Simulation summary

Within DFT (PBEsol), a (11-20)-oriented surface of hexagonal CuSbSc (No. 186) is found to have a surface energy γ of 1.21 J m-2.
Within DFT (r2SCAN), a (0001)-oriented surface of rhombohedral BO3Rb3 (No. 167) is found to have a VBM depth below vacuum (semi-local functional) of 1.33 eV and a semilocal EA of -0.87 eV.
Within DFT (r2SCAN), orthorhombic AlNa5O4 (No. 59) is found to have an atomic volume of 13.6 Å3/atom. In experiments on AlNa5O4 (Pbca), the volume is 13.29 Å³/atom (diffraction).
Carbon substituting for nitrogen in monoclinic BrHfIN2Zr (No. 6) was studied in the study of a defect (r2SCAN+rVV10, along one configuration coordinate), where its defect luminescence FWHM at 300 K equals 0.36 eV and its defect Huang-Rhys factor S equals 5.6.